Q: What does r2SCAN meta-GGA give for Ba4MnCuSi6 in Fmm2, no. 42 (remark: not the ground state)?
A: The volume is 26 Å³/atom.

Task: estimate the r2SCAN+D3(BJ) result for Pd3Nb2S8 in P-3m1.
Answer: volume 24 Å³/atom

Q: What does SCAN give for ScHfRuIn in P4mm, no. 99?
A: The volume is 19 Å³/atom.

Task: estimate the rigid-ion Morse (force field) result for CaNiO2 in P4/mmm, no. 123 (at a pressure of 4 GPa) (remark: doubtful: it relaxed to a cell whose proportions differ from the given one's by over 8%).
Answer: volume 12 Å³/atom

Q: What does MACE-MPA-0 (machine-learned potential) give for Ti3CrCN in Amm2, no. 38?
A: The volume is 12 Å³/atom.

Q: What does BEEF-vdW give for TiPo in P63/mmc, no. 194?
A: The volume is 24 Å³/atom.
When it is measured, the volume is 22.66 Å³/atom (diffraction).

Task: estimate the rigid-ion Morse (force field) result for B2 magnesium monoxide (at a pressure of 8 GPa).
Answer: volume 9 Å³/atom
In the lab, MgO (Fm-3m) at ambient pressure shows a volume of 9.34 Å³/atom (300 K, diffraction).

Task: estimate the SevenNet-0+D3(BJ) (machine-learned potential) result for carbon diselenide in P42/mnm, no. 136.
Answer: volume 31 Å³/atom

Q: What does PET-OMAD-S (machine-learned potential) give for Ba4Ge in I4/m, no. 87?
A: The volume is 48 Å³/atom.

Q: What does GGA-PBEsol give for La4GeAsTe2 in P2/m (-0.5% biaxial strain in the (010) plane)?
A: The volume is 31 Å³/atom.

Task: estimate the HSE06+D3 result for CH4N2S in P21/c (at 8 GPa).
Answer: volume 9 Å³/atom
Measurements on CH4N2S (P21/c) at ambient pressure find a volume of 11.88 Å³/atom (diffraction).

Q: What does GGA-PBEsol give for WCo5 in P-62m?
A: The volume is 11 Å³/atom.

Task: estimate the r2SCAN meta-GGA result for WPt5 in P4/mmm, no. 123.
Answer: volume 15 Å³/atom

Task: estimate the r2SCAN meta-GGA result for V3Te2Se2 in C2/m, no. 12 (treated as non-magnetic).
Answer: volume 20 Å³/atom

Task: estimate the r2SCAN meta-GGA result for Zr4Pt4SnGeSi2 in Pm.
Answer: volume 20 Å³/atom

Q: What does GGA-PBEsol give for double perovskite MgLa2GeO6?
A: The volume is 12 Å³/atom.